When AlIr₂O₆ (space group P321) is calculated with r2SCAN meta-GGA, the calculated VBM–CBM gap is 0.00 eV.
We ran r2SCAN meta-GGA on TiMo (space group Cmmm) and found that its calculated VBM–CBM gap is 0.00 eV.
When MnNi₇ (space group Fm3̄m) is calculated with r2SCAN meta-GGA, the calculated VBM–CBM gap is 0.00 eV.
We ran an optimally tuned hybrid with spin-orbit coupling on SrMgF₄ (space group Cmc2₁) and found that its calculated VBM–CBM gap is 12.47 eV.
When ZrNF (space group R3̄m) is calculated with HSE06 hybrid DFT, the calculated VBM–CBM gap is 3.41 eV.
When KCdGeAs2 (space group P-1) is calculated with DD-RSH-CAM with spin-orbit coupling, the calculated VBM–CBM gap is 1.47 eV.
We ran HSE06 hybrid DFT on Bi2InSe4I (space group C2/m) and found that its calculated VBM–CBM gap is 1.66 eV.
When Ba₃Ta₄O₁₂ (space group Im3̄m) is calculated with r²SCANh, the calculated VBM–CBM gap is 0.00 eV.
When Bi₂TiO₅ (space group Cmc2₁) is calculated with HSE06 hybrid DFT, the calculated VBM–CBM gap is 3.88 eV.
We ran r2SCAN meta-GGA on YZnPO (space group R-3m) and found that its calculated VBM–CBM gap is 1.56 eV.
We ran HSE06 hybrid DFT on Sr2GdCu3O7 (space group Pmmm) and found that its calculated VBM–CBM gap is 0.00 eV.
When wolframite-type ZnMoO₄ is calculated with HSE06 hybrid DFT, the calculated VBM–CBM gap is 3.56 eV. Experiment gives ZnMoO4 (P2/c) an optical gap of 3.17 eV (at an unstated temperature, by optical absorption, on a powder of microcrystals).
We ran GW (G0W0 from r²SCAN) on C₃N₃Cl₃ (space group C2/c) and found that its calculated VBM–CBM gap is 6.64 eV.
When α-GaO(OH) is calculated with r2SCAN meta-GGA, the calculated VBM–CBM gap is 4.32 eV. Experiment gives GaO(OH) (Pnma) a band gap of 4.9 eV (nanostructure, UV-vis absorption).
We ran r2SCAN meta-GGA on Fe4Ti2O9 (space group P1) and found that its calculated VBM–CBM gap is 0.38 eV.
We ran r2SCAN meta-GGA on Ti₃CN₂ (space group P3̄m1) and found that its calculated VBM–CBM gap is 0.00 eV.